Calculated properties

optB88-vdW gives hexagonal Ru2Mo3N5 (No. 187) a D(E) averaged from about 0.2 eV below to about 0.2 eV above EF of 0.638 states/eV per atom.

PET-OMAD-S (machine-learned potential) predicts that chalcopyrite MgSiP2 (No. 122) (pressure: 1.5 GPa) has an average lattice thermal conductivity at 300 K of 14.14 W m⁻¹ K⁻¹, a κL perpendicular to c at 300 K of 14.71 W m⁻¹ K⁻¹, a c-axis lattice thermal conductivity at 300 K of 12.98 W m⁻¹ K⁻¹ and an orientation-averaged phonon thermal conductivity at 300 K for isotopically pure material of 14.39 W m⁻¹ K⁻¹.

HSE gives orthorhombic SrPbHf2O6 (No. 44) (uniaxial ε_[001] = +2%, ε⊥ = 0) a theoretical bandgap energy of 4.66 eV.

HSE gives tetragonal Co2FeAl (No. 123) a speed of sound (shear waves, polycrystal) of 4.032 km s⁻¹ and a Debye temperature (elastic) of 582.0 K.

GGA-PBEsol predicts that trigonal LiInSb (No. 164) has a lowest optical phonon frequency at Γ (imaginary shown as negative) of 39.92 cm^-1.

HSE predicts that rhombohedral Hg3S2Se (No. 160) has a V/N of 27.1 Å³ per atom.

DFT-LDA gives tetragonal BaMg2In2 (No. 139) (constrained to the BaMg2Au2 lattice) (remark: without LO-TO splitting) a highest-frequency Γ mode without LO–TO splitting of 291 cm^-1.

DFT-LDA predicts that monoclinic AlIn2GaTe2SeS (No. 8) has an electron effective mass of 0.31 m0.

HSE predicts that ZnHgTe2 (P3m1) has a V/N of 32.2 Å³ per atom.

PET-MAD-S 1.6+D3(BJ) (machine-learned potential) predicts that tetradymite-type Bi2Se2Te (pressure: 3 GPa) has a V/N of 28.6 Å³ per atom. As measured, Bi2Se2Te (R-3m) at ambient pressure has a volume of 29.43 Å³/atom (diffraction).

GGA-PBEsol predicts that tetragonal LaNi2P2 (No. 139) (pressure: 7.5 GPa) has an electrical resistivity at 300 K of 18.8 uOhm cm. Experiment gives LaNi2P2 (I4/mmm) at ambient pressure a resistivity of 152 μΩ cm (polycrystal, 300 K, four-probe ac).

HSE predicts that tetragonal Cs2MgSnTe4 (No. 121) has a theoretical bandgap energy of 1.93 eV.

GGA-PBEsol gives orthorhombic Cd3Zn2Se2Te3 (No. 44) ((010)-plane biaxial strain: +2%) a V/N of 29.7 Å³ per atom.

r²SCAN gives Mg2ScCu (P4mm) a V/N of 19.6 Å³ per atom.

HSE12s predicts that trigonal CdZn2Se2Te (No. 156) has a theoretical lowest direct bandgap of 0.837 eV.

GGA-PBEsol gives Cd7S2Te5 (R3m) a ΔHf of -0.42 eV atom⁻¹.